Formula	Symmetry	System	Theory	Remark	top zone-centre optical mode [1/cm]	lab value
rock-salt MgS	-	at p = 10 GPa	PBEsol+D3(BJ)-ATM	without LO-TO splitting	332	MgS (Fm-3m) at ambient pressure: highest zone-centre phonon = 240 cm⁻¹ (infrared spectroscopy)
CsCaClI2	P4/mmm	-	MACE-MPA-0 (machine-learned potential)	without LO-TO splitting	230	-
SrMg	Pm-3m	-	PET-MAD-S 1.6 (machine-learned potential)	without LO-TO splitting	167	-
Al5P2As3	Imm2	-	PET-MAD-S 1.6 (machine-learned potential)	without LO-TO splitting	434	-
WZ AlAs	-	at the lattice parameters of GaAs	LAK	without LO-TO splitting	361	unstrained AlAs (zinc blende, F-43m): highest zone-centre phonon = 363 cm⁻¹ (Raman)
CdZnSSe	P3m1	at p = 2 GPa	Stillinger-Weber (force field)	without LO-TO splitting	437	-
AlBNAs	P-6m2	at the lattice parameters of AlBNP	r2SCAN+D3(BJ)	doubtful; without LO-TO splitting	1060	-
TaW	Cmme	-	EAM (force field)	without LO-TO splitting	208	-
Sc2Si3N4O3	P-421m	-	GGA-PBE	without LO-TO splitting	1059	-
CrNbO4	Cmmm	-	PET-OMat-S (machine-learned potential)	without LO-TO splitting	761	-
beta-Si3N4	-	-	GFN1-xTB (tight binding)	without LO-TO splitting	849	highest zone-centre phonon = 1047 cm⁻¹ (Raman)
YSc2N3	Immm	at p = 8 GPa	r²SCAN	without LO-TO splitting	582	-
Hg2ZnTe3	C2	+1% uniaxial deformation along [100], cell otherwise fixed	GGA-PBE	without LO-TO splitting	180	-
Cd2STe	P-4m2	-	r²SCAN	without LO-TO splitting	231	-
AuCuSn2	P-3m1	-	PET-OMat-S (machine-learned potential)	without LO-TO splitting	227	-
Mg5ZnO6	R3	-	SevenNet-l3i5 (machine-learned potential)	without LO-TO splitting	526	-